Calculated properties

At the SevenNet-0 (machine-learned potential) level, TaNbBi2O10 (Amm2) (remark: without LO-TO splitting) shows a top zone-centre optical mode of 808 cm⁻¹.

At the HSE06 level, CaZr2Ir2 (I4/mmm) ((001) plane strained biaxially by +1.5%) (remark: without LO-TO splitting) shows a top zone-centre optical mode of 237 cm⁻¹.

According to PBEsol, Sc4Sb2AsTe (Cmmm) (remark: without LO-TO splitting) has a top zone-centre optical mode of 254 cm⁻¹.

According to PET-OMAD-S (machine-learned potential), LaInSi2 (P-3m1) (remark: without LO-TO splitting) has a top zone-centre optical mode of 303 cm⁻¹.

According to r²SCAN+D3(BJ), Hf2ZrS3Se3 (P3m1) (at 1 gigapascals) (remark: without LO-TO splitting) has a top zone-centre optical mode of 334 cm⁻¹.

At the HSE06 level, In2N (P63mc) (lattice parameters set to Sc2N values) (remark: without LO-TO splitting) shows a top zone-centre optical mode of 338 cm⁻¹.

At the PBEsol level, PbZn5S4Te2 (Cm) (lattice parameters set to HgZn5S4Te2 values) (remark: without LO-TO splitting) shows a top zone-centre optical mode of 331 cm⁻¹.

According to PBEsol, V4ZnCuC2 (P-6m2) (remark: without LO-TO splitting) has a top zone-centre optical mode of 743 cm⁻¹.

At the r²SCAN level, GaB4As3PSb (P1) ([100] axis strained by -2.4%, remaining dimensions unchanged) (remark: without LO-TO splitting) shows a top zone-centre optical mode of 714 cm⁻¹.

At the PBEsol level, CaMgIn (I4/mmm) (remark: without LO-TO splitting) shows a top zone-centre optical mode of 239 cm⁻¹.

According to HSE06, Sc3Pt2 (P-3m1) (remark: without LO-TO splitting) has a top zone-centre optical mode of 256 cm⁻¹.

According to PET-OMAD-S (machine-learned potential), ordered AlP0.5Sb0.5 (Cm) (lattice parameters set to Ga2PSb values) (remark: without LO-TO splitting) has a top zone-centre optical mode of 427 cm⁻¹.

According to r²SCAN, Mo3AlGa2Sb3 (Fmm2) ((100) plane strained biaxially by -0.8%) (remark: without LO-TO splitting) has a top zone-centre optical mode of 337 cm⁻¹.

Experimentally, SrC2 (I4/mmm) has a highest zone-centre phonon of 1847 cm⁻¹ (powder, Raman). At the PBEsol level, tetragonal SrC2 (remark: without LO-TO splitting) shows a top zone-centre optical mode of 1861 cm⁻¹.

According to r²SCAN, HfMoSn2S8 (C2/m) (remark: without LO-TO splitting) has a top zone-centre optical mode of 340 cm⁻¹.

According to r²SCAN, Mg3BN3 (P4/mmm) (-3% biaxial strain in the (001) plane) (remark: without LO-TO splitting) has a top zone-centre optical mode of 1801 cm⁻¹.

At the PBEsol level, BaMg6Al2 (P4/mmm) (remark: without LO-TO splitting) shows a top zone-centre optical mode of 291 cm⁻¹.

At the PET-OMat-S (machine-learned potential) level, Pb6SSe5 (C2/m) ((100) plane strained biaxially by +0.5%) (remark: without LO-TO splitting) shows a top zone-centre optical mode of 158 cm⁻¹.

At the PBEsol level, KMg3ZnPAs2 (Pmm2) (remark: without LO-TO splitting) shows a top zone-centre optical mode of 326 cm⁻¹.

At the PBEsol level, ordered Sc0.75In0.25N (Pmmm) ((010) plane strained biaxially by -1.2%) (remark: without LO-TO splitting) shows a top zone-centre optical mode of 622 cm⁻¹.

According to HSE06, KLi2F3 (Immm) (+1.6% equibiaxial strain in (010), other strain components zero) (remark: without LO-TO splitting) has a top zone-centre optical mode of 446 cm⁻¹.

Experimentally, unstrained ZnTe (zinc blende, F-43m) has a highest zone-centre phonon of 177 cm⁻¹ (single crystal, 300 K, off-resonance Raman). At the PBEsol level, ZnTe (F-43m) (+1% [111] uniaxial strain) (remark: without LO-TO splitting) shows a top zone-centre optical mode of 180 cm⁻¹.

According to r²SCAN, Ag2HgSnS4 (I-42m) (-0.5% uniaxial strain along [001]) (remark: without LO-TO splitting) has a top zone-centre optical mode of 334 cm⁻¹.

In experiments on unstrained As2Te3 (R-3m), the highest zone-centre phonon is 198.3 cm⁻¹ (powder, 295 K, Raman scattering). According to r²SCAN+D3(BJ), rhombohedral As2Te3 ((0001) plane strained biaxially by -0.8%) (remark: without LO-TO splitting) has a top zone-centre optical mode of 211 cm⁻¹.